Calculated properties

[SOGGA] SrSi2-type BaSi2, (001) biaxial strain, ε = +1.2%: mean atomic volume = 24.6 Å³/atom [measured: unstrained BaSi2 (P-3m1): volume = 25.20 Å³/atom (diffraction)]
[r2SCAN meta-GGA] hcp Ir (P63/mmc), +1.2% biaxial strain in the (11-20) plane: mean atomic volume = 14.5 Å³/atom [measured: unstrained Ir (Fm-3m): volume = 14.15 Å³/atom (diffraction)]
[HISS+SOC] IrAgCu2Al4 (#156): density of states within about 0.2 eV of the Fermi energy = 0.180 states/eV per atom
[HSE06 hybrid DFT] PdCu4Sb (#216), external pressure of 4 GPa: mean atomic volume = 13.7 Å³/atom
[DFT (PBEsol)] Cs2SbO3F (I4mm) (remark: without LO-TO splitting): maximum zone-center phonon frequency (no LO-TO splitting) = 688 cm-1
[HSE03] CuSeO3 (P-1), at 6 GPa (remark: not the ground state): magnetic moment = 0.20 μB/atom [measured: CuSeO3 (Pnma) at ambient pressure: saturation moment per atom = 0.16 μB (powder, SQUID magnetometry in 1 T)]
[PET-OMAD-S+D3(BJ) (machine-learned potential)] SrTe (#194): average κL at 300 K = 5.612 W/m·K, κL (⊥ c, 300 K) = 4.703 W/m·K, lattice thermal conductivity parallel to c (300 K) = 7.430 W/m·K, mean phonon thermal conductivity κph at 300 K, excluding phonon-isotope scattering = 5.719 W/m·K
[rVV10] ZrTi2SnS8 (#10), (001) biaxial strain, ε = +0.75%: mean atomic volume = 21.8 Å³/atom